DFT results

[PET-OMAD-S (machine-learned potential)] Al3Sn in P6_3/mmc: ΔEf = 0.1 eV atom⁻¹
[PBEsol+D3(BJ)] CdZnAsI in R3m: ΔEf = -0.2 eV atom⁻¹
[GGA-PBE] LaScO3 in I4/mcm: ΔEf = -3.5 eV atom⁻¹
[GGA-PBE] ordered Al0.25Ga0.75Sb in P-43m: ΔEf = -0.2 eV atom⁻¹
[r²SCAN] In3Al3N4As2 in P3m1: ΔEf = -0.4 eV atom⁻¹
[PET-OMat-S (machine-learned potential)] Pt4Bi7Sb in R3: ΔEf = -0.2 eV atom⁻¹
[PET-OMat-S (machine-learned potential)] Cd3Se2Te in P-3m1: ΔEf = -0.4 eV atom⁻¹
[GGA-PBEsol] SbGa3PAs3 in Pm: ΔEf = -0.1 eV atom⁻¹
[optB88-vdW] Sr2NbZrO6 in I4/m (remark: doubtful: it includes the strain energy of another functional's geometry): ΔEf = -3.6 eV atom⁻¹
[GGA-PBEsol] BaCaHf2O6 in P4/mmm (remark: doubtful: it includes the strain energy of another functional's geometry): ΔEf = -3.4 eV atom⁻¹
[RPBE] LaYTi2O6 in P4/mmm (remark: doubtful: it includes the strain energy of another functional's geometry): ΔEf = -2.9 eV atom⁻¹
[revTPSS] RuB4 in Pnnm: ΔEf = 0.0 eV atom⁻¹
[GGA-PBE] V3Ni20B6 in Fm-3m: ΔEf = -0.3 eV atom⁻¹
[WC] TiTaRuCo5 in Pmm2 (remark: doubtful: it includes the strain energy of another functional's geometry): ΔEf = -0.3 eV atom⁻¹
[GGA-PBEsol] In3Al2N4Sb in Cm: ΔEf = -0.2 eV atom⁻¹
[GGA-PBEsol] TaMn2 in P6_3/mmc: ΔEf = -0.3 eV atom⁻¹ [observed: formation enthalpy -0.1503 eV/atom (C14 Laves, MgZn2-type, high-temperature direct synthesis calorimetry)]